Calculated properties

Formula	Space group	Case	Theory	Remark	Result	lab value
h-BN	P63/mmc	started as P63/mmc	GFN1-xTB (tight binding)	-	volume 9.2 Å³/atom	volume = 9.04 Å³/atom (diffraction)
Al1 Ga1 O6 Sc2	R3	-	r²SCAN	doubtful: it includes the strain energy of another functional's geometry	energy of formation -3.21 eV/atom	-
baddeleyite-type hafnium dioxide	-	biaxially strained by +2.4% in the (001) plane	HSE06@PBE	-	calculated band gap 5.83 eV	unstrained HfO2 (monoclinic, P21/c): band gap = 6.0 eV (approximate)
Mo2 Nb1	P-3m1	biaxially strained by +2.4% in the (0001) plane	PET-OMAD-S (machine-learned potential)	-	lowest optical phonon at the zone centre (negative if imaginary) 174.8 cm⁻¹	-